First-principles data

We ran vdW-DF3-opt2 on CeB6 (Pm-3m) and found that its net magnetic moment μ is 0.11 μ_B/atom.
We ran revPBE on orthorhombic beryllium silicon nitride and found that its elastic stiffness coefficient c33 is 488 GPa, its elastic stiffness coefficient c44 is 152 GPa and its elastic stiffness coefficient c66 is 177 GPa.
We ran r2SCAN+D4 on BaMn2P2 (I4/mmm) and found that its lattice parameter a is 4.020 angstrom and its c-axis lattice parameter is 13.009 angstrom. Experimentally, it has a = 4.037, c = 13.061 Å.
We ran GGA-PBEsol on green phase BaTm₂CuO₅ (remark: 4f moments left out) and found that its local spin moment on Cu is 0.53 μ_B.